Zr4CN3 (Cmmm), +1% uniaxial strain along [001]
functional: DFT (PBE)
V/N: 12.4 Å^3/atom

CInV2 (P6_3/mmc), +3% uniaxial strain along [1-100]
functional: MACE-MPA-0 (machine-learned potential)
V/N: 13.7 Å^3/atom

B11 TiAg (P4/nmm)
functional: PW91
V/N: 17.4 Å^3/atom
experiment: TiAg (P4/mmm): volume = 17.17 Å³/atom (diffraction)

HfSiO4 (F-43m)
functional: MACE-MPA-0 (machine-learned potential)
V/N: 23.4 Å^3/atom
experiment: HfSiO4 (I41/amd): volume = 10.73 Å³/atom (diffraction)

ordered SnS1.25Se0.75 (P3m1)
functional: PBE+D3(BJ)
V/N: 23.5 Å^3/atom

Al2O3 (R3m), +0.75% biaxial strain in the (0001) plane
functional: DFT (LDA)
V/N: 9.0 Å^3/atom
experiment: unstrained Al2O3 (R-3c): volume = 8.49 Å³/atom (298 K, diffraction)

HfO4Sn (P-3m1), +1% biaxial strain in the (0001) plane
functional: DFT (LDA)
V/N: 13.0 Å^3/atom

MgTe (F-43m), at 3 GPa
functional: DFT (PBEsol)
V/N: 31.1 Å^3/atom
experiment: MgTe (P63mc) at ambient pressure: volume = 33.00 Å³/atom (diffraction)

KO4W2 (Fd-3m), at 3 GPa
functional: PET-OMAD-S (machine-learned potential)
V/N: 13.4 Å^3/atom

Al16Gd6Ir7 (Fm-3m)
functional: PBE+U
V/N: 17.6 Å^3/atom

LiBiHf2O6 (P4/mmm)
functional: SevenNet-0+D3(BJ) (machine-learned potential)
V/N: 13.5 Å^3/atom

TaTiW2 (Pmmm)
functional: EAM (force field)
V/N: 16.7 Å^3/atom

GaP2Sb (Ima2)
functional: PET-MAD-S 1.6 (machine-learned potential)
V/N: 22.5 Å^3/atom

F4K2OTe (Cmcm), at 1.5 GPa
functional: DFT (r2SCAN)
V/N: 16.4 Å^3/atom
experiment: F4K2OTe (Cmcm) at ambient pressure: volume = 17.95 Å³/atom (diffraction)

CCrTaW (P-3m1), -1.2% uniaxial strain along [0001]
functional: DFT (LDA)
V/N: 12.5 Å^3/atom

HfIr2Si4Ti (Pm), +1% biaxial strain in the (001) plane
functional: DFT (PBEsol)
V/N: 14.6 Å^3/atom

GePb2SSe2 (Immm)
functional: DFT (PBEsol)
V/N: 25.4 Å^3/atom

Cs2SbNbO6 (P4/mmm)
functional: DFT (PBEsol)
V/N: 13.9 Å^3/atom

La4MgMn (F-43m)
functional: DFT (PBE)
V/N: 30.9 Å^3/atom

HfO2 (Pca21)
functional: PET-OMAD-S (machine-learned potential)
V/N: 10.9 Å^3/atom
experiment: HfO2 (P21/c): volume = 11.53 Å³/atom (diffraction)

L12 FePd3
functional: DFT (PBEsol)
V/N: 14.0 Å^3/atom

Mg2CdZnO4 (C2/m), +2% biaxial strain in the (100) plane
functional: DFT (PBEsol)
V/N: 10.8 Å^3/atom

Mo5N6W (C2/m), +2% uniaxial strain along [001]
functional: PET-MAD-S 1.6 (machine-learned potential)
V/N: 10.1 Å^3/atom

TaTe2 (Pnma)
functional: r2SCAN+D3(BJ)
V/N: 26.6 Å^3/atom
experiment: TaTe2 (C2/m): volume = 26.32 Å³/atom (diffraction)

CoRu7 (P4/mmm)
functional: DFT (PBEsol)
V/N: 13.0 Å^3/atom

As2Pd2Sr (I4/mmm)
functional: PET-MAD-S 1.6 (machine-learned potential)
V/N: 19.9 Å^3/atom

InN3Sc2 (C2/m), +1.5% uniaxial strain along [001]
functional: PET-OMat-S (machine-learned potential)
V/N: 12.1 Å^3/atom

HfN5Nb2Zr2 (R3m), at 8 GPa
functional: PET-OMAD-S (machine-learned potential)
V/N: 10.8 Å^3/atom

ordered W0.5Mo0.5Co3 (P-6m2)
functional: PET-OMat-S (machine-learned potential)
V/N: 11.5 Å^3/atom

CSZr2 MAX phase, at 7.5 GPa
functional: SCAN
V/N: 14.8 Å^3/atom
experiment: CSZr2 (P63/mmc) at ambient pressure: volume = 15.12 Å³/atom (diffraction)

CdSe4Y2 (Fd-3m), at 1 GPa
functional: DFT (LDA)
V/N: 26.6 Å^3/atom

ZrTi3NbN5 (I4mm)
functional: LAK
V/N: 10.7 Å^3/atom